Calculated properties

Compound & Space group & Case & Theory & Remark & Result & experiment \\
\hline
Al₅GaSb₆ & Cm, no. 8 & (010) surface plane, 6.6-Å-thick slab & r2SCAN & - & theoretical minimum direct energy gap 0.429 eV & - \\
ScAuGe & P6₃mc, no. 186 & neutral Sc-site vacancy, 36-atom simulation cell & r2SCAN & - & average outward movement of the atoms coordinating the defect site -0.050 Å; largest displacement magnitude among host-lattice atoms 0.157 Å & - \\
spinel Zn2SnO4 & Fd-3m & - & r2SCAN & - & lattice constant a 8.658 Å & a = 8.657 Å (inverse spinel, X-ray powder diffraction) \\
MnCoS₂ & R-3m, no. 166 & (11-20) surface plane, 3.4-Å-thick slab & PBEsol & doubtful & magnetic moment per atom 0.50 μB/atom & - \\
ThCr2Si2-type BaRu₂As₂ & - & (101) surface plane, 7.9-Å-thick slab & PBE & - & work function 4.12 eV & - \\
Cs₂ZnCdCl₃Br₃ & P3m1, no. 156 & - & PBE & - & formation energy -1.44 eV per atom & - \\
Ag₂AlInW₄O₁₆ & P2, no. 3 & - & PBEsol & - & CBM effective mass 2.91 m_0 & - \\
BaNCSCl & P2₁/m, no. 11 & (010) surface plane, 9.3-Å-thick slab & r2SCAN & - & ionization energy 5.93 eV & - \\